DFT results

KLaTiO4 [P4/nmm] by r²SCAN -> unit-cell edge length a 3.834 angstrom, unit-cell edge length c 13.51 angstrom, D_calc 4.847 g/cm³, mean nearest-neighbour distance 2.119 angstrom, minimum interatomic distance 1.739 angstrom [measured: a = 3.842, c = 13.47 Å (298 K, X-ray powder diffraction)]
Cs2SnBr5Cl [I4mm, No. 107] by PBEsol -> D_calc 4.388 g/cm³, mean nearest-neighbour distance 2.846 angstrom, unit-cell edge length a 7.585 angstrom, unit-cell edge length c 10.78 angstrom, average Cl nearest-neighbor distance 2.462 angstrom, average Br nearest-neighbor distance 2.621 angstrom
Al4Te2SeS, arsenic dopant on a sulfur site (AsS) in a sheet, 1/4 substitution by HSE06 -> calculated widest band gap in the vicinity of the Fermi level 1.322 eV, calculated gap between the highest occupied and lowest unoccupied levels 0.708 eV, net magnetic moment of the simulation cell (spin only) 1 μ_B, maximum atom-resolved spin moment 0.282 μ_B
In7GaN8 [P3m1] by PBE+D3 -> calculated gap between the highest occupied and lowest unoccupied levels 0.000 eV
Sb2SSeTe [R3m, No. 160], two-dimensional structure, layer count 2 by HSE03 (remark: doubtful) -> ionization energy 5.4 eV
ordered As2S1.5Se1.5 [Cm, No. 8], two-dimensional structure, layer count 2 by HSE06@PBE -> calculated electronic band gap 1.4 eV [measured: bulk As2S1.5Se1.5 (amorphous): optical gap 2.0 eV]
Sc2TiSiO7 [Cm, No. 8] by HSE06 -> calculated electronic band gap 5.9 eV
Mg3H2Cl4 [I4/mmm, No. 139], (100)-oriented surface, thickness t = 10.9 Å by PBEsol -> film thickness (nucleus to nucleus) 10.73 angstrom, minimum interatomic distance 1.765 angstrom
HfTi2SiO8 [Pm, No. 6] by MACE-MPA-0 (machine-learned potential) -> formation energy from the elements -3.1 eV/atom
monoclinic AlNbO4 [C2/m, No. 12], (001)-oriented surface, thickness t = 12.3 Å by PBE -> electron affinity 3.6 eV
MnFePtGa [F-43m, No. 216] by MACE-MPA-0 (machine-learned potential) (remark: without LO-TO splitting) -> maximum zone-center phonon frequency (no LO-TO splitting) 221 cm⁻¹
Ti3Ta3Al2C4 [P3m1, No. 156], germanium dopant on an aluminum site (GeAl) (next to 6 Al and 6 Ta), 1/8 substitution by PBE -> unit-cell edge length a 3.099 angstrom, unit-cell edge length c 18.71 angstrom, average distance from the impurity site to the 12 nearest atoms 2.968 angstrom, ΔV/V (per-atom volumes) -0.253 %